Computed values

compound  symmetry  experiment  functional  result
RbY5Se8  C2/m  -  r²SCAN+rVV10  E$_{hull}$ 19 meV per atom; E$_{coh}$ 5.29 eV per atom; crystallographic density D$_{x}$ 4.61 g/cm^3
NiZnSb$_{2}$  P-3m1, #164  -  r2SCAN meta-GGA  450 nm reflectance 53 %; 550 nm reflectance 61 %; 633 nm reflectance 69 %; 650 nm reflectance 70 %
KSr$_{2}$NbO$_{5}$  Immm, #71  -  r²SCAN shifted to the HSE06 gap  absorption threshold for vertical transitions at α = 1 μm⁻¹ 4.87 eV; calculated E$_{onset}$ − E$_{g}$ 0.56 eV; absorption threshold for vertical transitions at α = 10 μm⁻¹ 5.17 eV; 589 nm absorption coefficient due to k-conserving transitions 0.00 per μm; limiting efficiency of a 0.5-micrometre-thick solar cell based on the direct absorption spectrum 0.0 %
Mo$_{4}$Zn$_{5}$  I4/mmm, #139  -  r2SCAN meta-GGA  Mo 4d partial density of states at the Fermi level per eV per Mo atom 0.46; Zn 3d partial density of states at the Fermi level per eV per Zn atom 0.009
Y3Au4Ge2  C2/m  -  r2SCAN meta-GGA  imaginary dielectric function ε$_{2}$ (interband only) at 0.5 eV 31; imaginary dielectric function ε$_{2}$ (interband only) at 0.75 eV 35; imaginary dielectric function ε$_{2}$ (interband only) at 1 eV 49; imaginary dielectric function ε$_{2}$ (interband only) at 1.25 eV 36; imaginary dielectric function ε$_{2}$ (interband only) at 1.5 eV 27; imaginary dielectric function ε$_{2}$ (interband only) at 2 eV 17
rock-salt YN  -  smallest direct gap = 1.45 eV (powder, optical absorption edge), band gap = 1.5 eV  GW (G0W0@r²SCAN)  calculated E$_{g}$^dir 1.57 eV; quasiparticle renormalization factor Z at the VBM 0.74; renormalisation factor Z at the conduction-band minimum 0.79; calculated fundamental gap including spin–orbit effects 1.10 eV; calculated direct gap E$_{g}$,dir with spin-orbit coupling included 1.52 eV
Li$_{2}$AgNiF$_{6}$  P1, #1  -  HSE06 hybrid DFT  calculated band gap 2.25 eV
BaMg3Pb2  C2/m  -  r2SCAN meta-GGA  imaginary dielectric function ε$_{2}$ (interband only) at 3 eV 17; imaginary dielectric function ε$_{2}$ (interband only) at 5 eV 3.4
Zr3Ni8Pt  R3m  -  r2SCAN meta-GGA  400–700 nm absorption cross section per volume of a sphere in water in the small-particle limit 14 μm²/μm³; 700–1350 nm absorption cross section per volume of a sphere in water in the small-particle limit 3.2 μm²/μm³
Nb11Ru  Immm  -  r2SCAN meta-GGA  DOS(E$_{F}$) 1.05 per eV per atom
YNi4Zn8  I4/mmm  -  r2SCAN meta-GGA  DOS(E$_{F}$) 0.50 per eV per atom
Ag$_{3}$InGa$_{2}$Se$_{6}$  I-4, #82  -  r²SCAN+rVV10  stiffness matrix element C$_{11}$ 74.0 GPa; stiffness matrix element C$_{12}$ 52.6 GPa; stiffness matrix element C$_{13}$ 50.1 GPa; stiffness matrix element C$_{33}$ 62.7 GPa; stiffness matrix element C$_{44}$ 14.6 GPa; stiffness matrix element C$_{66}$ 23.9 GPa